[r2SCAN meta-GGA] Mn6BGe2 (space group P31m): lattice constant a = 6.466 Å, unit-cell edge length c = 3.177 Å
[r²SCAN+D3(BJ)] Pt4S3Se4Te (space group P1), S-site As (As_S) (site 2 of 3), 1 in every 6 substituted: lattice constant a = 3.721 Å, lattice constant b = 6.426 Å, unit-cell edge length c = 10.87 Å, average bond length at the dopant site (3 nearest neighbors) = 2.511 Å, ΔV_atom/V_atom = -2.009 %
[r2SCAN meta-GGA] Sr2ScSbO6 (space group I4/m), Sr-site Lu (Lu_Sr), 1 in every 8 substituted: lattice constant a = 5.650 Å, unit-cell edge length c = 8.159 Å, average bond length at the dopant site (12 nearest neighbors) = 2.732 Å, ΔV_atom/V_atom = -0.012 %
[DFT (PBEsol)] NdPt5 (space group P6/mmm): lattice constant a = 5.340 Å, unit-cell edge length c = 4.372 Å [expt.: a = 5.346, c = 4.392 Å (diffraction)]
[r2SCAN meta-GGA] Ge6Si5C (space group Pmm2): lattice constant a = 3.789 Å, lattice constant b = 3.797 Å, unit-cell edge length c = 16.18 Å
[r2SCAN meta-GGA] Na2NiO2 (space group Cmc21): lattice constant a = 2.806 Å, lattice constant b = 10.02 Å, unit-cell edge length c = 8.271 Å [expt.: a = 2.82, b = 10.14, c = 8.28 Å (diffraction, on the paper's own axes)]
[r²SCAN+rVV10] ε-InSe, Se-site Fe (Fe_Se) (site 1 of 2), 1 in every 16 substituted: lattice constant a = 4.018 Å, unit-cell edge length c = 16.29 Å, average bond length at the dopant site (3 nearest neighbors) = 2.778 Å, ΔV_atom/V_atom = -3.349 %
[r2SCAN meta-GGA] Ga5AlSb6 (space group Pmm2), Ga-site Zn (Zn_Ga) (site 2 of 3), 1 in every 10 substituted: lattice constant a = 4.334 Å, lattice constant b = 13.05 Å, unit-cell edge length c = 6.107 Å, average bond length at the dopant site (4 nearest neighbors) = 2.618 Å, ΔV_atom/V_atom = -0.441 %
[r2SCAN meta-GGA] CaRu2BGe2 (space group P4/mmm), Fe substituting for Ru, 1 in 8: lattice constant a = 4.121 Å, unit-cell edge length c = 5.503 Å, average bond length at the dopant site (2 nearest neighbors) = 2.000 Å, ΔV_atom/V_atom = -1.351 %
[HSE06 hybrid DFT] cubic perovskite NaNbO3: lattice constant a = 3.930 Å, ρ_calc = 4.484 g/cc, avg. NN distance rNN = 2.128 Å, average distance d_avg from Na to the 12 nearest atoms = 2.779 Å [expt.: a = 3.949 Å (cubic perovskite); NaNbO3 (lueshite, Pbcm): density 4.44 g/cm³]
[r2SCAN meta-GGA] Tl3TaS4 (space group I-43m): lattice constant a = 7.746 Å [expt.: a = 7.67 Å (diffraction)]
[r2SCAN meta-GGA] MgS (space group F-43m): lattice constant a = 5.662 Å [expt.: a = 5.62 Å (zincblende)]